DFT results

* C6H5BrN2O (space group P21/c): r2SCAN+rVV10 volume 11.1 Å³/atom; vs experiment: volume = 11.86 Å³/atom (293 K, diffraction)
* MoPd6In (space group P4/mmm): r2SCAN volume 15.4 Å³/atom
* ScNpCl6 (space group C2/m): r2SCAN+rVV10 volume 27.4 Å³/atom
* VMoMn4 (space group C2): r2SCAN volume 13.5 Å³/atom
* Sr2Pt3CuSb4 (space group P-4m2): r2SCAN volume 23.2 Å³/atom
* manganese(II) titanate (MnTiO3) (space group C2/m): r2SCAN+U volume 11.7 Å³/atom; vs experiment: MnTiO3 (R-3): volume = 10.89 Å³/atom (diffraction)
* BaAg4Cu3F12 (space group Im-3): r2SCAN+U volume 15.0 Å³/atom
* PrPdZn (space group P-62m): r2SCAN volume 21.2 Å³/atom
* La8Al (space group I4/mmm): r2SCAN volume 34.1 Å³/atom
* SrFeCmHfO6 (space group F-43m): r2SCAN+U volume 12.8 Å³/atom
* HfTi2Fe4As4 (space group Pm): r2SCAN volume 15.6 Å³/atom
* V2O2F3 (space group P-1): r2SCAN+U volume 10.8 Å³/atom
* ScAg4 (space group I4/m): r2SCAN volume 17.8 Å³/atom; vs experiment: volume = 17.58 Å³/atom (diffraction)
* Cr4InAlC2 (space group P-6m2): r2SCAN volume 12.7 Å³/atom
* BGSe (BaGa4Se7) (space group Pc): r2SCAN+rVV10 volume 26.2 Å³/atom; vs experiment: volume = 26.01 Å³/atom (93 K, diffraction)
* La7HgBr12 (space group R-3): r2SCAN+rVV10 volume 33.9 Å³/atom